hybrid DFT (HSE06) predicts that monoclinic InGa3Sb4 in Cm has a cell volume per atom of 30 Å³ per atom.
TM predicts that trigonal Pb2SnSSe2 in P-3m1 has a cell volume per atom of 27 Å³ per atom.
HISS predicts that D03 Fe3Ga in Fm-3m (P = 4 GPa) has a cell volume per atom of 12 Å³ per atom. Experiment gives Fe3Ga (Pm-3m) at ambient pressure a volume of 12.67 Å³/atom (diffraction).
DFT (r2SCAN) gives AgPdAu6 in I4/mmm a cell volume per atom of 17 Å³ per atom.
DFT (r2SCAN) predicts that rhombohedral InAl5Sb6 in R3 has a cell volume per atom of 30 Å³ per atom.
DFT (PBEsol) predicts that monoclinic K2Pd2PtTe4 in C2/m has a cell volume per atom of 29 Å³ per atom.
hybrid DFT (HSE06) predicts that cubic RbKO in F-43m has a cell volume per atom of 24 Å³ per atom.
DFT (PBEsol) gives AgLiIn2Se4 in I-4 a cell volume per atom of 27 Å³ per atom.